With PBE+U, we obtain for Al7 Eu2 Mg4 Sm1 in Immm, No. 71 a V/N of 22.9 Å³ per atom.
Calculations on Co2 Ni2 Ru1 Si10 in R-3m, No. 166 with SevenNet-0 (machine-learned potential) yield a frequency of the lowest Γ-point optical mode (negative values denote imaginary frequencies) of 41.90 cm-1.
With LDA, we obtain for InGaAl2N4 in Ama2 (remark: doubtful: it includes the strain energy of another functional's geometry) an E_form of -1.06 eV per atom.
With HSE06@PBE, we obtain for Hf1 O8 Si3 in Fmm2, No. 42 (at p = 6 GPa) a calculated bandgap energy of 6.57 eV.
With PET-OMat-S (machine-learned potential), we obtain for Mo2 S1 Se1 Te2 in P-6m2, No. 187 (P-6m2 configuration, 14% heteroatomic pairs) (remark: doubtful: it includes the strain energy of another functional's geometry) an energy relative to the P3m1 ordering of -0.575 meV/atom.
Calculations on O5 W1 Zr1 in Pmm2, No. 25 with PBE yield a V/N of 14.0 Å³ per atom.
With PBEsol, we obtain for Au1 Cl1 in P63mc, No. 186 (remark: doubtful) a mean nearest-neighbor separation of 2.335 Å.
With PBE+U, we obtain for Cr6 Na1 O13 Ti2 in R-3, No. 148 an E_form of -2.56 eV per atom.
With PBE+D3(BJ), we obtain for MoPtS4 in P-6m2 an electronic density of states near the Fermi level (within about 0.2 eV) of 0.542 states/eV per atom.
With HSE06, we obtain for an ultrathin sheet of B1 N1 (in-plane strain: +0.8%, biaxial) a calculated bandgap energy of 5.63 eV.
Calculations on anti-CdCl2-type Cs2O (under biaxial strain of -3.6% in the (0001) plane) with MS2 yield a directionally averaged hole effective mass (harmonic mean) of 2.534 m_e, a strain energy per atom of 8.668 meV/atom and an average of the two in-plane principal stresses (tension taken as positive) of -1.138 GPa.
Calculations on Cd1 O2 Pb1 in P4mm, No. 99 with rev-vdW-DF2 yield a calculated direct band gap of 1.582 eV.
Calculations on As1 In1 (under biaxial strain of -1.6% in the (001) plane) with r2SCAN+D3(BJ) (remark: without LO-TO splitting) yield a highest optical phonon frequency at Γ of 220 cm-1. Measurements on unstrained As1 In1 (F-43m) find a highest zone-centre phonon of 214.8 cm⁻¹.
Calculations on O4 Si1 Zn2 in I4/mmm, No. 139 with GW (G0W0 from PBE) yield a calculated bandgap energy of 2.79 eV. In experiments on O4 Si1 Zn2 (willemite, R-3), the band gap is 5.4 eV.
With r2SCAN, we obtain for Ge1 O8 Ti1 Zr2 in Cm, No. 8 (under biaxial strain of +1% in the (100) plane) an average electron effective mass of 1.48 m_e.
With PBEsol, we obtain for LiTi2O4 spinel a V/N of 10.4 Å³ per atom. Experimentally, it has a volume of 10.55 Å³/atom (diffraction).
With PBE, we obtain for Hf1 O6 Sn1 Sr2 in I4/m, No. 87 (uniaxial strain ∥ [110]: -1%) a c-axis lattice parameter of 8.325 Å, a ρ of 6.871 g/cm³, a mean nearest-neighbor separation of 2.183 Å, a shortest bond length from Sr to its first coordination sphere of 2.629 Å, a d_max from Sr to its first coordination shell of 2.873 Å and a mean transverse normal strain of 0.209 %.
With PET-OMat-S (machine-learned potential), we obtain for WC-type MoC (at p = 6 GPa) (remark: without LO-TO splitting) a highest optical phonon frequency at Γ of 601 cm-1.
With rVV10, we obtain for Ge1 O1 in Cmce, No. 64 a V/N of 15.6 Å³ per atom.
With SCAN, we obtain for Li2 Mo1 O6 Sn1 in R3, No. 146 (remark: doubtful: it includes the strain energy of another functional's geometry) an E_form of -2.14 eV per atom.
With PBEsol, we obtain for Pb2AlNbO6 in P4/mmm (+2% biaxial strain in the (001) plane) a V/N of 12.5 Å³ per atom.
Calculations on O6 Si2 Ti1 in C2, No. 5 (under biaxial strain of +0.75% in the (001) plane) with PBE yield a unit-cell edge length a of 9.551 Å, a b-axis length of 5.097 Å, a c-axis lattice parameter of 5.759 Å, a ρ of 2.370 g/cm³, a mean nearest-neighbor separation of 1.654 Å and a shortest bond length from O to its first coordination sphere of 1.631 Å.
Calculations on O8 Pb1 Sc4 Sr1 in Amm2, No. 38 with HSE06 yield a calculated direct band gap of 4.178 eV.
With r2SCAN, we obtain for MgCd3S2Se2 in P3m1 a c13 of 39.22 GPa, a c33 of 90.19 GPa, a c44 of 14.06 GPa, a ν (Hill average) of 0.363, a longitudinal acoustic velocity (polycrystalline average) of 4.097 km s⁻¹ and a vt (polycrystal) of 1.899 km s⁻¹.
Calculations on Ga1 La1 Zn1 in P-6m2, No. 187 with rSCAN yield an electronic density of states near the Fermi level (within about 0.2 eV) of 0.841 states/eV per atom and a Fermi velocity averaged over the Fermi surface of 3.491 10⁵ m/s.
Calculations on orthorhombic NiGe in Pnma with PBEsol yield an electronic density of states near the Fermi level (within about 0.2 eV) of 0.276 states/eV per atom.
Calculations on B1 ScN with PBEsol yield a V/N of 11.1 Å³ per atom. Measurements on it find a volume of 10.94 Å³/atom (diffraction).
With r2SCAN, we obtain for C1 N2 Sr1 in R-3m, No. 166 (fixed CaCN2 cell) a mean nearest-neighbor separation of 1.531 Å and an average of the 6 shortest interatomic distances from the Sr site of 2.471 Å.
With PBEsol, we obtain for lanarkite-type Pb2MoO5 (uniaxial strain ∥ [100]: +1%) a V/N of 17.2 Å³ per atom. When unstrained Pb2MoO5 (C2/m) is measured, the volume is 17.19 Å³/atom (293 K, diffraction).
With r2SCAN, we obtain for N7 Nb5 Ta1 Ti1 in I4mm, No. 107 a calculated bandgap energy of 0.00 eV.
Calculations on Ag1 Cl2 Li1 in R-3m, No. 166 (uniaxial strain ∥ [0001]: -1%) with PBE+D3(BJ) yield a calculated direct band gap of 3.171 eV.
With PBEsol, we obtain for Ga1 N3 Sc2 in P-3m1, No. 164 (uniaxial strain ∥ [11-20]: -1.6%) a unit-cell edge length a of 3.130 Å, a c-axis lattice parameter of 7.524 Å, a ρ of 5.306 g/cm³, a mean nearest-neighbor separation of 2.164 Å, a shortest bond length from N to its first coordination sphere of 2.127 Å and a d_max from N to its first coordination shell of 2.240 Å.